rubidium chromium tin selenide (RbCrSnSe4) (space group P1), ordering with P1 symmetry, 56% of pairs unlike / DFT-HSE06 / calculated VBM–CBM gap 1.14 eV
Nb4Mn4Ni4Al3Ga (space group P-43m) / DFT-PBEsol / formation enthalpy -0.27 eV per atom
CdI2-type SiS2 / r2SCAN+D3(BJ) / calculated minimum direct energy gap 2.347 eV
V3Fe2Pt intermetallic (space group P3m1), fixed Mn3Fe2Pt cell / HISS / calculated VBM–CBM gap 0.00 eV
magnesium zinc sulfide (Mg4ZnS5) (space group R3m), uniaxial [11-20] strain of +0.75% / AK13 / hole conductivity effective mass (directional harmonic mean) 0.859 m₀
indium gallium aluminum nitride (InGa3Al4N8) (space group P3m1), uniaxial [0001] strain of +0.75% / DFT-PBEsol / volume 11.4 Å3/atom
OsIn3 intermetallic (space group P42/mnm) / DFT-r2SCAN / elastic constant C13 75.10 GPa / elastic constant C33 139.2 GPa / elastic constant C44 71.23 GPa / Voigt-Reuss-Hill Poisson ratio ν_VRH 0.261 / polycrystalline P-wave velocity 4.341 km/s / aggregate shear-wave velocity V_S 2.467 km/s
CaSiSeO6 (space group P312) / TASK / calculated minimum direct energy gap 4.691 eV
C6H4F8N2O6 (space group P-1), (100)-plane biaxial strain: +0.8% / HSE06+D3 / cell length a 5.012 Å / length of lattice vector b 6.378 Å / cell parameter along the c axis 9.089 Å / theoretical density 2.061 g/cm³ / nearest-neighbor distance averaged over all atoms 1.260 Å / minimum distance from O to its nearest neighbors 1.199 Å
Mg3Hg4Se2Te5 (space group R3m), under 6 GPa / DFT-HSE06 / cell length a 4.368 Å / cell parameter along the c axis 73.79 Å / theoretical density 6.829 g/cm³ / nearest-neighbor distance averaged over all atoms 2.639 Å / minimum distance from Mg to its nearest neighbors 2.496 Å / longest Mg–X distance (X = first-shell neighbor) 2.703 Å
cesium copper zirconium telluride (Cs2Cu2ZrTe4) (space group C222) / PET-OMat-S (machine-learned potential) / softest optical mode frequency at q = 0 (negative if unstable) 44.92 cm-1
Pb3Nb2ZrO9 (space group P-3m1) / MACE-MPA-0 (machine-learned potential) (remark: without LO-TO splitting) / highest optical phonon frequency at Γ 595 cm-1
NaIn3As2Se2 (space group P-4m2) / DFT-PBEsol / elastic constant C33 55.25 GPa / elastic constant C44 8.34 GPa / Voigt-Reuss-Hill Poisson ratio ν_VRH 0.360 / polycrystalline P-wave velocity 3.431 km/s / aggregate shear-wave velocity V_S 1.603 km/s / θ_D from elastic constants 174.0 K
C9H9ClN2O2 (space group P-1) / DFT (LDA) / hole conductivity effective mass (directional harmonic mean) 2.627 m₀
Ba3GeO (space group Pm-3m) / DFT-r2SCAN / volume 31.0 Å3/atom
potassium sodium bromide (K3Na2Br5) (space group I4/mmm) / GW (G0W0 from r2SCAN) / calculated VBM–CBM gap 6.60 eV
Nb2Ti3V4 intermetallic (space group P-3m1), (0001)-plane biaxial strain: +2% / HISS / volume 16.0 Å3/atom
Nb5MnAu4 intermetallic (space group P4/mmm) / PET-OMat-S (machine-learned potential) / softest optical mode frequency at q = 0 (negative if unstable) 33.75 cm-1
indium copper iron sulfide (InCuFe2S4) (space group I-42m) / DFT-r2SCAN / total magnetic moment per atom 0.00 μ_B/atom
Mn5Fe2Pt3 intermetallic (space group P4/mmm) / PET-OMat-S (machine-learned potential) (remark: doubtful: it relaxed to a cell whose proportions differ from the given one's by over 8%) / bulk modulus 119 GPa
PbSiO3 (space group Pmmn) / DFT (LDA) / electron effective mass m* 0.46 m₀
indium aluminum antimonide (In4AlSb5) (space group R-3m) / PET-MAD-S 1.6 (machine-learned potential) / bulk modulus 53 GPa
Ru5Al2In intermetallic (space group Cmmm) / DFT-r2SCAN / volume 14.4 Å3/atom
D024 TiPt3 (space group P63/mmc), +1% biaxial strain in the (10-10) plane / DFT-r2SCAN / strain perpendicular to the (10-10) plane -0.807 %
NiCuAl (space group Imma), at 4.5 GPa / r2SCAN-L / DOS near E_F (about ±0.2 eV) 0.500 states/eV per atom
In2Si4O11 (space group P-1) / vdW-DF2 / calculated minimum direct energy gap 2.524 eV
scandium manganese tin nitride (Sc8Mn3SnN2) (space group Amm2) / PET-OMat-S (machine-learned potential) / softest optical mode frequency at q = 0 (negative if unstable) -91.05 cm-1
potassium rubidium lithium telluride (KRb3Li4Te4) (space group I4mm), (001) biaxial strain, ε_∥ = -1.5%, ε_⊥ = 0 / DFT-r2SCAN / electron effective mass m* 0.26 m₀
NaLiScSbS4 (space group P2/m) / DFT-PBEsol / hole conductivity effective mass (directional harmonic mean) 0.297 m₀
C6H10Cl4N4Pt (space group P-1), under 2 GPa / rVV10 / volume 11.2 Å3/atom [observed: C6H10Cl4N4Pt (P-1) at ambient pressure: volume 12.77 Å³/atom (293 K, diffraction)]
hafnium aluminum nitride (Hf10Al6N) (space group P-31m) / PET-OMat-S (machine-learned potential) / formation enthalpy -0.50 eV per atom
InB6N4As3 (space group Imm2) / TPSS / DOS near E_F (about ±0.4 eV) 0.069 states/eV per atom